{"compound": "PtNiGe2", "space_group": "Pmn21", "system": "(100) surface, 3.6 Å film", "method": "MACE-MPA-0 (machine-learned potential)", "surface energy γ [J m-2]": 0.92}
{"compound": "LaCN2Cl", "space_group": "#11", "system": "(0 1 0) facet, 6.0 Å film", "method": "DFT (PBEsol)", "nearest-neighbor distance averaged over all atoms [Å]": 1.773, "film thickness measured between the outermost atomic centers [Å]": 6.117, "minimum nearest-neighbour distance [Å]": 1.213}
{"compound": "MoNbS4", "space_group": "#187", "system": "titanium substituting for niobium, 1 in 4", "method": "PW91", "electronic DOS in a window of about ±0.4 eV centered on the Fermi energy [states/eV per atom]": 0.357, "total spin moment per cell [μB]": 0.002, "largest local magnetic moment (spin contribution) [μB]": 0.001}
{"compound": "Ge2PBr", "system": "two-dimensional crystal", "method": "HSE06@PBE", "ionisation energy [eV]": 5.54}
{"compound": "CsCl-type MgPd", "space_group": "Pm-3m", "system": "(110) surface, 11.3 Å film", "method": "DFT (PBE)", "nearest-neighbor distance averaged over all atoms [Å]": 2.719, "film thickness measured between the outermost atomic centers [Å]": 9.188, "minimum nearest-neighbour distance [Å]": 2.663}
{"compound": "half-Heusler SnAuSc", "space_group": "#216", "system": "(1 1 0) facet, 11.5 Å film", "method": "HSE06 hybrid DFT", "work function φ [eV]": 4.12}
{"compound": "neodymium hexaboride (NdB6)", "space_group": "#221", "system": "(1 1 0) facet, 5.8 Å film", "method": "DFT (PBEsol)", "surface energy γ [J m-2]": 3.05}
{"compound": "Ga2In4P3Sb3", "space_group": "#156", "system": "titanium substituting for gallium (next to 4 P), 16.7% Ti", "method": "DFT (PBEsol)", "remark": "doubtful: the moment doesn't fit the electron count, so bands are partly filled on this k-mesh", "total spin moment per cell [μB]": 1.217, "largest local magnetic moment (spin contribution) [μB]": 0.737}
{"compound": "Al2In4B2Sb7As", "space_group": "#38", "method": "MACE-MPA-0 (machine-learned potential)", "vL (polycrystal) [km s⁻¹]": 3.831, "polycrystalline transverse sound velocity [km s⁻¹]": 1.910, "Debye temperature from elastic constants [K]": 207.8}
{"compound": "PbSi5Ge6", "space_group": "#156", "system": "arsenic substituting for germanium (site 2 of 6), 1 in 18", "method": "DFT (PBE)", "remark": "doubtful", "electronic DOS in a window of about ±0.4 eV centered on the Fermi energy [states/eV per atom]": 0.211}
{"compound": "TaZrSi4", "space_group": "#22", "system": "(1 1 0) facet, 4.3 Å film", "method": "DFT (PBEsol)", "surface energy γ [J m-2]": 2.03}
{"compound": "AlIn2As2Sb", "space_group": "#44", "system": "germanium substituting for indium (next to 4 As), 1 in 10", "method": "DFT (PBE)", "remark": "doubtful: it includes the strain energy of another functional's geometry", "energy of substitution [eV]": 0.73}
{"compound": "Li2MgZrO4", "space_group": "I-4m2", "method": "DFT (PBEsol)", "cell volume per atom [Å^3/atom]": 9.9}
{"compound": "InTi2N", "space_group": "#194", "system": "neutral missing nitrogen atom, 32-atom cell, from the pure elements", "method": "r2SCAN meta-GGA", "formation energy [eV]": 4.84}
{"compound": "lanthanum metaphosphate (LaP3O9)", "space_group": "#20", "observed": "a = 8.648, b = 11.303, c = 7.397 Å (diffraction, on the paper's own axes)", "method": "r2SCAN meta-GGA", "a-axis lattice constant [Å]": 8.666, "unit-cell parameter b [Å]": 11.30, "c [Å]": 7.403}
{"compound": "VNbAsP", "space_group": "#44", "system": "(1 0 0) facet, 5.0 Å film", "method": "DFT (PBE)", "electronic DOS in a window of about ±0.2 eV centered on the Fermi energy [states/eV per atom]": 0.731}